First-principles data

SnSi5C6 [P3m1, No. 156]
functional: RS-DDH
computed minimum direct energy gap: 3.371 eV

ZrTiHf2N4 [P2/m, No. 10]
functional: hybrid DFT (HSE06)
V/N: 11.2 Å3/atom

NiVSb [F-43m, No. 216], under 2.5 GPa pressure
functional: r2SCAN+rVV10
net spin moment: 0.67 μB/atom

PbCuPtMg [F-43m, No. 216]
functional: PBEsol+SOC
heat of formation: -0.12 eV atom⁻¹

Ga2GeSb2Te7 [P-3m1, No. 164], in the unit cell of Sc2GeSb2Te7
functional: rVV10
remark: doubtful
mean density of states in a window of roughly ±0.4 eV centred on EF: 0.398 states/eV per atom

WAlS4 [Cmmm]
functional: hybrid DFT (HSE06)
lowest q = 0 optical phonon frequency ν_opt (minus sign if imaginary): -228.2 cm-1

SC16 GaAs [Pa-3], +1% uniaxial strain along [001]
functional: SevenNet-l3i5 (machine-learned potential)
V/N: 22.0 Å3/atom
measured: unstrained GaAs (F-43m): volume 22.59 Å³/atom (diffraction)

Al2In3NAs4 [Imm2, No. 44]
functional: SevenNet-l3i5 (machine-learned potential)
V/N: 23.9 Å3/atom

Ir2Zr2Ca [I4/mmm, No. 139], under biaxial strain of +1.5% in the (001) plane
functional: DFT (r2SCAN)
ε⊥ (normal to the (001) plane): -1.607 %

PdLaGe2Si [I4mm, No. 107], under biaxial strain of -1% in the (100) plane
functional: hybrid DFT (HSE06)
lowest q = 0 optical phonon frequency ν_opt (minus sign if imaginary): 98.02 cm-1

WCd2MgO6 [R3, No. 146]
functional: DFT-PBEsol
lowest q = 0 optical phonon frequency ν_opt (minus sign if imaginary): 39.33 cm-1
ε∞ (isotropic average): 5.525
direction-averaged n(0): 2.350
refractive index difference ne − no: -0.040

CuSn2 [C2/c, No. 15]
functional: DFT-PBEsol
V/N: 21.5 Å3/atom

TlLi2AsO4 [I-42m, No. 121]
functional: r2SCAN+D4
remark: without LO-TO splitting
highest optical phonon frequency at Γ: 786 cm-1

V2WTaC4 [P3m1, No. 156]
functional: r2SCAN+SOC
mean density of states in a window of roughly ±0.2 eV centred on EF: 0.765 states/eV per atom

ZnCdSSe [P3m1, No. 156], under biaxial strain of -1.6% in the (0001) plane
functional: SCAN0
computed minimum direct energy gap: 3.096 eV
measured: Cd0.5Zn0.5S0.5Se0.5 (wurtzite, P63mc): band gap 2.45 eV (film, 300 K, optical transmission)

Cd2CaSr [Fm-3m, No. 225]
functional: hybrid DFT (HSE06)
lowest q = 0 optical phonon frequency ν_opt (minus sign if imaginary): 56.69 cm-1

Bi2Zn2RbCs [P4mm, No. 99]
functional: MACE-MPA-0 (machine-learned potential)
remark: without LO-TO splitting
highest optical phonon frequency at Γ: 119 cm-1

In2AgBa [R3m, No. 160]
functional: DFT-PBEsol
ρ0λ averaged over transport directions: 19.31 10⁻¹⁶ Ω m²
(ρλ)_ab: 17.18 10⁻¹⁶ Ω m²
ρ0 × λ (∥ c): 25.64 10⁻¹⁶ Ω m²
Poisson's ratio (Voigt–Reuss–Hill average): 0.308
longitudinal sound speed in the polycrystalline material: 3.125 km/s
transverse sound velocity vt of the polycrystalline aggregate: 1.647 km/s

Ca2Ge2Te3Se [Pm, No. 6]
functional: GLLB-SC
computed bandgap: 2.44 eV

SnAlKO4 [I-4, No. 82]
functional: DFT (r2SCAN)
remark: without LO-TO splitting
highest optical phonon frequency at Γ: 845 cm-1

Sc4NbTe4 [C2/m]
functional: hybrid DFT (HSE06)
heat of formation: -0.99 eV atom⁻¹

Al2ScCu3O6 [C2/m, No. 12]
functional: DFT (r2SCAN)
mass per unit volume: 4.931 g cm⁻³
avg. NN distance rNN: 1.884 angstrom
a-axis length: 5.143 angstrom
b: 8.911 angstrom
c-axis lattice parameter: 5.921 angstrom
∠(a, c) of the conventional cell: 106.9 degrees

Cu2PtTi [I4/mmm, No. 139]
functional: hybrid DFT (HSE06)
remark: doubtful: it includes the strain energy of another functional's geometry
heat of formation: -0.47 eV atom⁻¹

platinum monoboride (PtB) [Pnma, No. 62]
functional: DFT-PBEsol
V/N: 11.4 Å3/atom
measured: PtB (P63/mmc): volume 9.91 Å³/atom (diffraction)

Zn4CuPtLa2 [Amm2, No. 38]
functional: PET-MAD-S 1.6 (machine-learned potential)
Hill shear modulus: 22.68 GPa
Young's modulus (Voigt–Reuss–Hill average): 61.88 GPa
Poisson's ratio (Voigt–Reuss–Hill average): 0.364
longitudinal sound speed in the polycrystalline material: 3.540 km/s
transverse sound velocity vt of the polycrystalline aggregate: 1.637 km/s
Debye temperature derived from elastic moduli: 203.7 K

Ru2Ir [I4/mmm, No. 139]
functional: DFT (r2SCAN)
V/N: 13.8 Å3/atom

AlIn2NAs2 [P3m1, No. 156]
functional: PET-MAD-S 1.6 (machine-learned potential)
lowest q = 0 optical phonon frequency ν_opt (minus sign if imaginary): 41.52 cm-1

AlCdSbSe [R3m, No. 160]
functional: PBEsol+D3(BJ)
hole effective mass mh* harmonically averaged over directions: 0.174 m_0

ZrSc2CaO6 [R-3, No. 148]
functional: RPA@r2SCAN
remark: doubtful: it includes the strain energy of another functional's geometry
heat of formation: -3.60 eV atom⁻¹

PtAl3 [Pm-3m, No. 221]
functional: HSEsol
mean density of states in a window of roughly ±0.2 eV centred on EF: 0.360 states/eV per atom
mean Fermi speed: 7.861 10⁵ m/s

Al3Rh [P4/nmm, No. 129]
functional: DFT-PBEsol
C33: 151.1 GPa
C44: 46.54 GPa
Poisson's ratio (Voigt–Reuss–Hill average): 0.317
longitudinal sound speed in the polycrystalline material: 5.968 km/s
transverse sound velocity vt of the polycrystalline aggregate: 3.088 km/s
Debye temperature derived from elastic moduli: 417.8 K

L21 AlNi2Ta
functional: MACE-MPA-0 (machine-learned potential)
V/N: 13.3 Å3/atom